Simulation summary

[DFT-PBEsol] tetragonal Sc3AlN4 (space group I4/mmm, No. 139), (001) in-plane biaxial strain of +1%, no out-of-plane cell relaxation: energy relative to the unstrained cell = 3.043 meV/atom, mean in-plane stress, positive in tension = 4.863 GPa
[PBEsol+DMFT] Na2MnSnS4 (space group I-4), +2% biaxial strain in the (001) plane: largest lasting moment of a d shell in the paramagnet = 4.773 μB, largest instantaneous moment of a d shell = 4.797 μB
[DFT-PBEsol] rhombohedral Mg2Zn3SSe4 (space group R3m, No. 160): static dielectric constant = 9.0
[DFT-PBEsol] rock-salt SnSe (space group Fm-3m): volume = 26.4 Å³ per atom [experiment: volume 27.27 Å³/atom (diffraction)]
[EAM (force field)] tetragonal Ti3MoCuNi (space group I4/mmm, No. 139) (remark: doubtful: the cell and its end members may not have kept one structure): energy of mixing from Ti3MoCu2 and Ti3MoNi2 in the P4/mmm structure = 0.801 meV/atom
[SCAN] tetragonal Sc4AsS4 (space group I4/m, No. 87): formation energy = -2.01 eV per atom
[DFT-PBEsol] Rb4Li2BiSb (space group Amm2), +3% uniaxial strain along [001]: volume = 39.6 Å³ per atom
[DD-RSH-CAM] SnC (space group P42/mnm): theoretical smallest direct gap = 1.640 eV